With r2SCAN, we obtain for popovite (Cu5O2(AsO4)2) an energy of formation of -0.99 eV per atom.
With r2SCAN, we obtain for YF3 [P63/m] an energy of formation of -4.47 eV per atom. Experiment gives YF3 (Pnma) a formation enthalpy of -1718.8 kJ/mol, or -4.4535 eV/atom (298 K).
With r2SCAN, we obtain for F6 Li2 Pd1 [P42/mnm] an energy of formation of -2.30 eV per atom.
Calculations on β-MgCl2 [P-3m1] with r2SCAN+rVV10 yield an energy of formation of -2.23 eV per atom. Experiment gives MgCl2 (R-3m) a formation enthalpy of -641.7 kJ/mol (298 K, reviewed thermochemical data).
With r2SCAN+rVV10, we obtain for Ba1 P1 [P-62m] an energy of formation of -1.24 eV per atom.
With r2SCAN+rVV10, we obtain for Hg2GeO4 [Fddd] an energy of formation of -1.05 eV per atom.
Calculations on N1 S1 Sb1 [P21/c] with r2SCAN+rVV10 yield an energy of formation of -0.10 eV per atom.
With r2SCAN, we obtain for EuMgH4 [Cmc21] an energy of formation of -0.49 eV per atom.
Calculations on Ba5 N6 Ti2 [P-1] with r2SCAN yield an energy of formation of -1.23 eV per atom.
With r2SCAN+U, we obtain for Mg1 O3 V1 [P-1] an energy of formation of -2.73 eV per atom.
Calculations on Cu2 Hg1 S2 Sn1 Te2 [C2] with r2SCAN+rVV10 yield an energy of formation of -0.26 eV per atom.
With r2SCAN+U, we obtain for corundum-type Co4Nb2O9 an energy of formation of -2.09 eV per atom.
With r2SCAN, we obtain for F1 Pr1 S1 [P4/nmm] an energy of formation of -3.35 eV per atom.
With r2SCAN+rVV10, we obtain for Ba2 Ni1 P2 [C2/m] an energy of formation of -0.99 eV per atom.
Calculations on Co1 O6 Te1 Y1 [P-31c] with r2SCAN+U yield an energy of formation of -2.08 eV per atom.
Calculations on F2 O3 Se1 Zn2 [Pnma] with r2SCAN yield an energy of formation of -1.74 eV per atom.
Calculations on GeAs4S8 [F-43m] with r2SCAN yield an energy of formation of -0.13 eV per atom.
With r2SCAN, we obtain for Ba1 O3 Sr2 [P-3m1] an energy of formation of -2.88 eV per atom.
With r2SCAN+U, we obtain for perovskite dysprosium manganite an energy of formation of -3.07 eV per atom.
With r2SCAN, we obtain for Al2 O6 Se1 [Pnnm] an energy of formation of -2.08 eV per atom.
With r2SCAN, we obtain for Cr3 Cu2 Ge1 S8 [R-3m] an energy of formation of -0.77 eV per atom.
With r2SCAN, we obtain for Ag2 Cu1 F6 [P21/c] an energy of formation of -1.49 eV per atom.
Calculations on tungsten diselenide (WSe2) [P-6m2] with r2SCAN+rVV10 yield an energy of formation of -0.61 eV per atom. Experimentally, WSe2 (P63/mmc) has a formation enthalpy of -190 kJ/mol (at 298 K).
Calculations on Fe2 Ni1 O8 P2 [P21/c] with r2SCAN+U yield an energy of formation of -2.11 eV per atom.